Simulation summary

| Compound | Space group | System | Method | Remark | Result | experiment |
|---|---|---|---|---|---|---|
| L10 NiFe | P4/mmm | -3% uniaxial strain along [100] | WC | - | DOS within ~0.2 eV of E_F 0.653 states/eV per atom; mean carrier speed at the Fermi energy 4.429 10⁵ m/s; degree of spin polarisation around E_F -30.00 %; maximum atom-resolved spin moment 2.575 μB | unstrained NiFe (alloy, Fm-3m): ordered moment 2.6 μB (for Fe, neutron diffuse scattering) |
| tetragonal Mg-Sr-Zn compound MgSr2Zn | P4/mmm, no. 123 | - | PBEsol | - | DOS within ~0.2 eV of E_F 0.715 states/eV per atom; mean carrier speed at the Fermi energy 4.078 10⁵ m/s; shear modulus (VRH average) 15.91 GPa; isotropic Young's modulus in the Voigt–Reuss–Hill (VRH) scheme 39.18 GPa; C11 40.53 GPa; C12 15.33 GPa | - |
| monoclinic CsBiN (cesium bismuth nitride) | C2/m, no. 12 | - | HSE06 | doubtful: it relaxed to a cell whose proportions differ from the given one's by over 8% | DOS within ~0.2 eV of E_F 0.474 states/eV per atom | - |
| cubic Li-Ni-Al compound LiNiAl2 | Fm-3m, no. 225 | - | MS0 | - | DOS within ~0.2 eV of E_F 0.242 states/eV per atom; mean carrier speed at the Fermi energy 9.598 10⁵ m/s | - |
| Ti4CN3 | R-3m | - | PBEsol | - | DOS within ~0.2 eV of E_F 0.358 states/eV per atom | - |
| MoVS2Se2 | P-6m2 | - | r2SCAN+D3(BJ) | - | DOS within ~0.2 eV of E_F 0.270 states/eV per atom; degree of spin polarisation around E_F -40.20 %; shear modulus (VRH average) 33.65 GPa; isotropic Young's modulus in the Voigt–Reuss–Hill (VRH) scheme 82.06 GPa; C11 176.7 GPa; C12 37.40 GPa | - |
| VCuAl | P4/nmm | - | WC | - | DOS within ~0.2 eV of E_F 0.507 states/eV per atom | - |
| rhombohedral Ni-Au-Ag compound NiAuAg2 | R3m, no. 160 | - | HSEsol | - | DOS within ~0.2 eV of E_F 0.269 states/eV per atom; degree of spin polarisation around E_F -12.73 %; maximum atom-resolved spin moment 1.141 μB | - |
| hexagonal Ni-Sn compound NiSn | P63/mmc, no. 194 | - | LDA | - | DOS within ~0.2 eV of E_F 0.529 states/eV per atom; mean carrier speed at the Fermi energy 6.969 10⁵ m/s | - |
| orthorhombic Cu-Pd-Sn compound CuPdSn8 | C222, no. 21 | - | HISS | - | DOS within ~0.2 eV of E_F 0.330 states/eV per atom | - |
| tetragonal Pt-Ni-Al compound PtNi2Al3 | P4/mmm, no. 123 | - | BEEF-vdW | - | DOS within ~0.2 eV of E_F 0.388 states/eV per atom | - |
| tetragonal MnGaGe (manganese gallium germanide) | P4/nmm, no. 129 | - | r2SCAN+SOC | - | DOS within ~0.2 eV of E_F 0.503 states/eV per atom; maximum atom-resolved spin moment 3.284 μB; maximum absolute m_orb over all atomic sites 0.014 μB | ordered moment 1.66 μB (Cu2Sb type, for Mn, M(I) site) |
| HfTi3Zn2 | P4mm | - | HSE06 | - | DOS within ~0.2 eV of E_F 0.611 states/eV per atom | - |
| cubic Ca3MgO (calcium magnesium oxide) | Pm-3m, no. 221 | - | WC | - | DOS within ~0.2 eV of E_F 0.604 states/eV per atom | - |
| rhombohedral InGeTe2 | R-3m, no. 166 | - | vdW-DF | - | DOS within ~0.2 eV of E_F 0.522 states/eV per atom; mean carrier speed at the Fermi energy 6.155 10⁵ m/s | - |
| rhombohedral In4PSb3 | R3m, no. 160 | -3% biaxial strain in the (0001) plane | optB86b-vdW | - | DOS within ~0.2 eV of E_F 0.053 states/eV per atom | - |
| A15 Ti3Ir | Pm-3n, no. 223 | +1.2% biaxial strain in the (001) plane | PBEsol | - | DOS within ~0.2 eV of E_F 1.313 states/eV per atom; total energy per atom referenced to zero strain 0.934 meV per atom; mean in-plane stress (negative in compression) 1.121 GPa | - |
| orthorhombic HfTa3CN3 | Amm2, no. 38 | - | r2SCAN+SOC | - | DOS within ~0.2 eV of E_F 0.283 states/eV per atom | - |
| HfPd2Ag | I4/mmm | - | HISS | - | DOS within ~0.2 eV of E_F 0.300 states/eV per atom; mean carrier speed at the Fermi energy 6.834 10⁵ m/s | - |
| cubic Ru2Si (ruthenium silicide) | Fm-3m, no. 225 | at 8 GPa | HSE06 | - | DOS within ~0.2 eV of E_F 0.780 states/eV per atom; mean carrier speed at the Fermi energy 6.280 10⁵ m/s | - |
| tetragonal Mg-Ni compound MgNi | P4/mmm, no. 123 | - | LDA | - | DOS within ~0.2 eV of E_F 0.528 states/eV per atom | - |
| cubic Zr-Ru-Pd-Ga compound ZrRuPdGa | F-43m, no. 216 | on the lattice of ZrRuCoGa | HSE06 | - | DOS within ~0.2 eV of E_F 0.529 states/eV per atom; mean carrier speed at the Fermi energy 5.020 10⁵ m/s | - |
| ZrNiCuAl | F-43m | +1.5% biaxial strain in the (001) plane | PBEsol | - | DOS within ~0.2 eV of E_F 0.455 states/eV per atom; mean carrier speed at the Fermi energy 3.664 10⁵ m/s; total energy per atom referenced to zero strain 3.194 meV per atom; mean in-plane stress (negative in compression) 2.565 GPa | - |
| monoclinic MoGeO2 | C2/m, no. 12 | -2% biaxial strain in the (010) plane | TPSS | - | DOS within ~0.2 eV of E_F 0.337 states/eV per atom; mean carrier speed at the Fermi energy 6.225 10⁵ m/s | - |
| orthorhombic TaSi (tantalum silicide) | Cmcm, no. 63 | - | HISS | - | DOS within ~0.2 eV of E_F 0.370 states/eV per atom; mean carrier speed at the Fermi energy 7.639 10⁵ m/s | - |
| rhombohedral B4N2PAs | R3m, no. 160 | -1.5% uniaxial strain along [0001] | TM | - | DOS within ~0.2 eV of E_F 0.023 states/eV per atom | - |
| TiWRu6 | P4/mmm | - | r2SCAN | - | DOS within ~0.2 eV of E_F 1.111 states/eV per atom | - |
| tetragonal TaNi2Si2 (tantalum nickel silicide) | I4/mmm, no. 139 | - | TPSS | - | DOS within ~0.2 eV of E_F 0.475 states/eV per atom | - |
| cubic Sc4Se3S | Pm-3m, no. 221 | - | LDA | doubtful: the k-mesh, or the interpolation on it, may be too coarse | DOS within ~0.2 eV of E_F 0.535 states/eV per atom | - |
| tetragonal Ba-Ga-Mg compound BaGa3Mg | I4mm, no. 107 | - | r2SCAN | - | DOS within ~0.2 eV of E_F 0.419 states/eV per atom | - |
| Sc4Te3 | R-3m | - | SCAN | - | DOS within ~0.2 eV of E_F 0.701 states/eV per atom | - |
| monoclinic SnTi2Se6 (tin titanium selenide) | C2/m, no. 12 | - | rVV10 | doubtful | DOS within ~0.2 eV of E_F 0.268 states/eV per atom | - |